First-principles data

rhombohedral Al4C3 in R-3m, +2.4% uniaxial strain along [0001]
functional: HSE06
computed band gap: 2.1 eV
expt.: unstrained Al4C3 (R-3m): band gap = 2.0 eV (approximate value)

WPdSi in F-43m
functional: r2SCAN
computed band gap: 0.0 eV

CsI in Fm-3m
functional: HSE06@PBE
computed band gap: 4.9 eV
expt.: CsI (B2 (CsCl type), Pm-3m): band gap = 6.4 eV (at zero pressure)

zincblende zinc sulfide in #216, +1.6% biaxial strain in the (001) plane
functional: GW (G₀W₀@PBE)
computed band gap: 3.2 eV
expt.: unstrained ZnS (sphalerite, F-43m): band gap = 3.7 eV (0 K)

rocksalt rubidium bromide, at 3 GPa
functional: PBEsol
computed band gap: 4.6 eV
expt.: RbBr (Fm-3m) at ambient pressure: band gap = 7.7 eV (single crystal)

InGaAl2N4 in #82
functional: PBE0@PBE
computed band gap: 3.9 eV

tetragonal yttrium dicarbide
functional: r²SCAN+SOC
computed band gap: 0.0 eV
expt.: band gap = 0 eV (CaC2 type (C11a), body-centred tetragonal, a metal, no gap)

rocksalt calcium telluride, -3% biaxial strain in the (111) plane
functional: HSE06
computed band gap: 2.0 eV
expt.: unstrained CaTe (Fm-3m): optical gap = 4.1 eV